DFT results

[PET-OMat-S (machine-learned potential)] Ga2TeSe2 (P1): volume = 28.7 Å³/atom [experimental value: Ga2TeSe2 (I41md): volume = 28.26 Å³/atom (diffraction)]
[r2SCAN] CsTiS₂ (R3m, rhombohedral): formation energy = -1.52 eV/atom